Computed values

We ran GGA-PBEsol on O₄TaV(010) surface (No. 65) (10.0 Å thick film) and found that its density of states within about 0.2 eV of the Fermi level is 0.538 states/eV per atom, its spin polarisation near the Fermi level is 88.80 % and its largest spin moment on one atom is 1.335 μB. We ran GGA-PBE on a C atom occupying a N lattice site (CN) (next to 6 Hf) in Hf₃N₅Zr₂ (No. 12) (site fraction 1/15) and found that its lattice constant a is 5.597 Å, its lattice constant b is 3.238 Å, its lattice constant c is 13.33 Å, its mean distance from the doped site to its 6 nearest neighbours is 2.260 Å and its change in volume per atom is 0.520 %. We ran r2SCAN+D4 on GaInSe₂ (No. 186) and found that its volume is 27.2 Å³/atom. We ran GGA-PBEsol on the (10-10) surface of CsICl2 (R-3m) (5.4 Å film) and found that its surface energy is 0.10 J/m2. We ran GGA-PBE on L10 NiZn and found that its volume is 12.1 Å³/atom. Measurements on it find a volume of 12.19 Å³/atom (diffraction). We ran GGA-PBEsol on the (10-10) surface of AlGa2N3 (P-3m1) (10.3 Å film) and found that its calculated band gap is 0.00 eV. When AlGa2N3 (alloy, P63mc) is measured, the band gap is 4.09 eV (film, photoluminescence peak). We ran HSE on a sheet of 1T-chromium ditelluride (N = 2 layers) and found that its magnetic moment is 0.89 μB/atom. We ran PBEsol+D3(BJ) on a sheet of BiSSbTe₂ (No. 160) (N = 2 layers) (remark: doubtful) and found that its ionization potential is 4.26 eV. When Cs₂F₂GaH₄Li (No. 12) is calculated with GGA-PBEsol, the bulk modulus is 23 GPa. We ran DFT-LDA on a (10-10) film of InP (about 10 Å thick, with N for the outermost P) (remark: doubtful) and found that its density of states within about 0.2 eV of the Fermi level is 0.690 states/eV per atom. When Zr substituting for Ti in Ti2HfCN2 (P-3m1) (1 in 8) is calculated with r²SCAN, the substitution energy is 0.22 eV. When a neutral interstitial Li atom (Liᵢ) in Lu₂NbO₈V (No. 82) (24 atoms per supercell) is calculated with RPBE, the net spin moment of the cell is 1 μB and the largest spin moment on one atom is 0.494 μB. When BiS₂Se₂Ta (No. 8) is calculated with rSCAN, the calculated band gap is 0.00 eV. When PbSSeZn(101̄0) surface (No. 186) (3.4 Å thick film) is calculated with HSE06@PBE, the ionization potential is 5.77 eV. When a sheet of BiS₂Sc₃Se₂Te₂ is calculated with DFT-LDA (remark: doubtful: it includes the strain energy of another functional's geometry), the formation energy is -1.26 eV/atom. When a neutral Nb-site vacancy (VNb) (site 2 of 2) in MoNb₂S₈W (No. 25) (24 atoms per supercell) is calculated with GFN1-xTB (tight binding) (remark: doubtful: the average over energy may be far from the value at the Fermi level itself, and can even change the other way), the density of states within about 0.4 eV of the Fermi level is 0.482 states/eV per atom.